First-principles data

Within LDA, InGa2As3 (Imm2) is found to have a volume of 23.8 Å³/atom.
Zr2AsP3S12 (Pm) was studied in r²SCAN, where its volume equals 25.3 Å³/atom.
Within rev-vdW-DF2, Ni₃Cl₅Br (Cm) is found to have a volume of 20.1 Å³/atom.
Within rev-vdW-DF2, CuSnO₂ (copper tin oxide) (P4mm) is found to have a volume of 15.5 Å³/atom.
Ga₃As₂Sb (Imm2) was studied in PET-OMAD-S (machine-learned potential), where its volume equals 24.5 Å³/atom.
Within MACE-MPA-0 (machine-learned potential), ordered In₀.₅Ga₀.₅P₀.₂₅Sb₀.₇₅ (Amm2) is found to have a volume of 30.4 Å³/atom.
Within PBE+D3(BJ), ordered Sn₀.₇₅Ge₀.₂₅S₂ (P2/m) is found to have a volume of 21.7 Å³/atom.
ScGaZnO₄ (scandium gallium zinc oxide) (R3m) was studied in MACE-MPA-0 (machine-learned potential), where its volume equals 11.7 Å³/atom.
Cd2ZnSeTe2 (Imm2) was studied in PET-OMat-S (machine-learned potential), where its volume equals 31.8 Å³/atom.
Os₃RuP₈ (osmium ruthenium phosphide) (C2/m) was studied in GGA-PBEsol, where its volume equals 14.5 Å³/atom.
Experiment gives BN (F-43m) a volume of 5.91 Å³/atom (diffraction). Within rev-vdW-DF2, BN (Fmm2) is found to have a volume of 9.0 Å³/atom.
Experimentally, InP (F-43m) has a volume of 25.03 Å³/atom (diffraction). Within GFN1-xTB (tight binding), zinc-blende InP (F-43m) is found to have a volume of 26.7 Å³/atom.
cubic perovskite CsZnF₃ was studied in PBEsol+U, where its volume equals 14.4 Å³/atom.
When BaSi2 (P-3m1) is measured, the volume is 25.20 Å³/atom (diffraction). Within PET-MAD-S 1.6 (machine-learned potential), cubic BaSi₂ is found to have a volume of 25.3 Å³/atom.
Within MACE-MPA-0 (machine-learned potential), ordered Mg₀.₇₅Cd₀.₂₅S (C2/m) is found to have a volume of 18.6 Å³/atom.
SnGe₂ (tin germanide) (Imm2) was studied in PBE+D3, where its volume equals 27.9 Å³/atom.
NaMo₃S₃ (sodium molybdenum sulfide) (P6₃/m) was studied in SevenNet-0+D3(BJ) (machine-learned potential), where its volume equals 17.6 Å³/atom.
Experiment gives NaNO2 (Imm2) a volume of 13.00 Å³/atom (30 K, diffraction). NaNO2 (Imm2) was studied in SevenNet-0 (machine-learned potential), where its volume equals 13.8 Å³/atom.
GaBAs₂ (R3m) was studied in SevenNet-0 (machine-learned potential), where its volume equals 18.2 Å³/atom.
PdAg₃ intermetallic (P-6m2) was studied in MACE-MPA-0 (machine-learned potential), where its volume equals 17.3 Å³/atom.
Within GGA-PBEsol, ordered MnSi₀.₅Ge₀.₅ (P2₁) is found to have a volume of 11.9 Å³/atom.
Within r²SCAN, ThCr2Si2-type BaRh₂As₂ is found to have a volume of 21.4 Å³/atom.
When Ni3Fe (Pm-3m) is measured, the volume is 11.14 Å³/atom (diffraction). Ni₃Fe intermetallic (I4/mmm) was studied in GGA-PBE, where its volume equals 11.1 Å³/atom.
Within MACE-MPA-0 (machine-learned potential), Zr₂AuSe₄ (zirconium gold selenide) (Fd-3m) is found to have a volume of 25.5 Å³/atom.
Within r²SCAN, Y₃InPN₃ (P4/mmm) is found to have a volume of 16.5 Å³/atom.
Cs₃As₂I₉ (P-3m1) was studied in r²SCAN, where its volume equals 43.7 Å³/atom.
Within GGA-PBE, Al₆P₅As (R3) is found to have a volume of 21.3 Å³/atom.
When BaCuF4 (Cmc21) is measured, the volume is 14.46 Å³/atom (diffraction). Within GGA-PBEsol, BaCuF₄ (barium copper fluoride) (Cmc2₁) is found to have a volume of 14.3 Å³/atom.
As measured, Ta2PdS6 (C2/m) has a volume of 19.25 Å³/atom (diffraction). Ta₂PdS₆ (tantalum palladium sulfide) (C2/m) was studied in PBE+D3(BJ), where its volume equals 18.7 Å³/atom.
Within LDA, ordered Cd₀.₅Hg₀.₅S₀.₅Se₀.₅ (P3m1) is found to have a volume of 25.8 Å³/atom.
NbSnO4 (P-4m2) was studied in MACE-MPA-0 (machine-learned potential), where its volume equals 12.0 Å³/atom.
Zr₃Cd intermetallic (Pm-3m) was studied in PET-OMat-S (machine-learned potential), where its volume equals 22.1 Å³/atom.